Computed values

La<sub>2</sub>ThGe<sub>2</sub>(001) surface (P4/mbm, no. 127)
functional: r2SCAN
surface energy σ: 1.09 J/m²

LiCdBO3 (P-6)
functional: r2SCAN
formation energy from the elements: -2.15 eV/atom

Si: silicon with 1 As and 1 Sb added, and 3 Si removed, in charge state −1, structure 360905
functional: PBEsol
E<sub>rel</sub> (start = 0): -0.48 eV

Al<sub>12</sub>Ga<sub>24</sub>N<sub>36</sub> with the Ba–S pair defect
functional: HSE06 with charge correction, and PBE+U band edges corrected to HSE06
energy of the defect level above the VB edge: 1.344 eV
emitted photon energy hν: 1.97 eV

Li<sub>2</sub>SO<sub>4</sub> (I-42m, no. 121), element: Li, temperature: 600, vacancies: 2
functional: PET-MAD, by classical dynamics
remark: the mean slope of a curved Arrhenius plot
Li diffusion activation energy E<sub>a</sub> (2% of Li sites vacant, MD with a universal MLIP): 0.64 eV

Cu<sub>2</sub>Zn<sub>2</sub>O<sub>3</sub> (C2, no. 5)
functional: r2SCAN
net magnetization: 0.00 μB per atom

LiBaYTe3 (Cmcm)
functional: r2SCAN+rVV10
formation energy from the elements: -1.75 eV/atom

YNi<sub>4</sub>In(100) surface (F-43m, no. 216), alternative termination, non-spin-polarized
functional: r2SCAN+rVV10
surface energy σ: 2.13 J/m²

GaAlO<sub>3</sub> (R-3, no. 148), ion: Cu, by: interstitial, directions: 1
functional: r2SCAN (on a learned potential's structures, which DFT didn't relax again where its forces were small, with any size correction from that potential's own relaxations)
E<sub>m</sub>(Cu_i): 1.84 eV

ThOs<sub>2</sub>B<sub>2</sub> (Fddd, no. 70)
functional: r2SCAN
crystallographic density D<sub>x</sub>: 13.89 g cm⁻³
signed distance to the hull of all other phases (positive above): -94 meV atom⁻¹
E<sub>coh</sub> per atom: 7.44 eV/atom
density of states at the Fermi level: 0.27 per eV per atom

LuI2 (P-3m1), compare: mixture
functional: BEEF-vdW against the same mixture
BEEF-vdW energy relative to the mixture of competing phases: 206 meV atom⁻¹

Hf<sub>5</sub>GaSn<sub>3</sub> (P6<sub>3</sub>/mcm, no. 193), O<sub>i</sub>
functional: r2SCAN
interstitial oxygen binding energy: 2.79 eV
volume change on inserting one O atom: 12.3 Å3
change in total magnetic moment of the cell on adding one O atom: 0.00 μ_B

Zn<sub>2</sub>P<sub>2</sub>S<sub>6</sub> (C2/m, no. 12)
functional: HSE06+D3
net magnetization: 0.00 μB per atom

La<sub>2</sub>Ru<sub>2</sub>Rh (Cmce, no. 64)
functional: r2SCAN+rVV10
V/N: 21.6 Å³ per atom

NaInBr2 (R-3m)
functional: r2SCAN+rVV10
crystallographic density D<sub>x</sub>: 4.09 g cm⁻³
signed distance to the hull of all other phases (positive above): 51 meV atom⁻¹
E<sub>coh</sub> per atom: 2.91 eV/atom

Ir2CuAl (Fm-3m)
functional: r2SCAN
V/N: 13.2 Å³ per atom

LuInS<sub>3</sub> (Cmc2<sub>1</sub>, no. 36)
functional: r2SCAN
incompressibility: 27 GPa

tetragonal WSi2 (I4/mmm), (001) surface
functional: PBE
surface energy σ: 2.50 J/m²

BaPbTi<sub>2</sub>O<sub>6</sub>(001) surface (Amm2, no. 38)
functional: r2SCAN+rVV10
remark: may be polar
surface energy σ: 1.20 J/m²

BaThAu<sub>4</sub> (P6/mmm, no. 191)
functional: r2SCAN+rVV10
V/N: 25.6 Å³ per atom

HfO2: monoclinic HfO2 with 2 N and 1 Si added, and 1 Hf and 1 O removed, structure 9062fe
functional: PBEsol
E<sub>rel</sub> (start = 0): -0.61 eV

Ag<sub>2</sub>CrO<sub>5</sub> (C2/m, no. 12)
functional: r2SCAN
formation energy from the elements: -0.94 eV/atom

Ba4Ta2O9 (P-6)
functional: r2SCAN
V/N: 17.9 Å³ per atom
experiment: Ba4Ta2O9 (P63/m): volume 17.83 Å³/atom (diffraction)

Ba<sub>3</sub>(AsO<sub>4</sub>)<sub>2</sub> (R-3m, no. 166)
functional: r2SCAN
high-frequency dielectric constant ε<sub>∞</sub> (r2SCAN): 3.29

fluorite CeO<sub>2</sub>
functional: r2SCAN
calculated minimum direct energy gap: 2.30 eV
experiment: smallest direct gap 3.37 eV (fluorite, powder, diffuse reflectance)

Au Σ5(310) with Hf and O
functional: PBE
E<sub>GB</sub>: -1.72 J/m²
work of separation: 1.24 J/m²
e<sub>GB</sub>: 1.51 angstrom

Ba2CuAs (R-3m)
functional: r2SCAN
crystallographic density D<sub>x</sub>: 4.49 g cm⁻³
E<sub>coh</sub> per atom: 3.34 eV/atom

K<sub>2</sub>PtF<sub>6</sub> (P-3m1, no. 164)
functional: G₀W₀@r2SCAN
lowest direct QP gap from one-shot GW starting from r2SCAN: 7.05 eV
r2SCAN-based G0W0 direct–fundamental gap difference: 0.02 eV

lonsdaleite-structure carbon 10 microns thick with 1 × 10¹⁶ dopants per cm³
functional: PBE bands corrected to HSE06 with PBE electron-phonon scattering, in energy-diffusion and device equations
reverse breakdown voltage: 1920 V

GaOCl(001) surface (P4/nmm, no. 129)
functional: DD-RSH-CAM, with the vacuum from r2SCAN+rVV10
DD-RSH-CAM ionization potential: 10.03 eV
EA (DD-RSH-CAM): 4.02 eV

RbSrCl3 (No. 62)
functional: HSE06
calculated E<sub>gap</sub>: 6.79 eV

PtPb<sub>3</sub> (Cmcm, no. 63)
functional: r2SCAN
crystallographic density D<sub>x</sub>: 12.62 g cm⁻³
signed distance to the hull of all other phases (positive above): 26 meV atom⁻¹
E<sub>coh</sub> per atom: 3.70 eV/atom
density of states at the Fermi level: 0.43 per eV per atom